Computed values

tetragonal calcium zirconium oxide [I4/mcm, #140]
functional: TM
atomic volume: 13.2 Å³ per atom
experiment: CaZrO3 (Pm-3m): volume 12.99 Å³/atom (diffraction)

Sn3Ge2Si [I-4m2]
functional: PET-OMat-S (machine-learned potential)
atomic volume: 29.3 Å³ per atom

monoclinic Ag₄Ge₂S₄TeSe [Cm, #8]
functional: r2SCAN
atomic volume: 24.3 Å³ per atom

tetragonal Cr₂Co₅Ni [I4/mmm, #139]
functional: r2SCAN
remark: doubtful
atomic volume: 11.4 Å³ per atom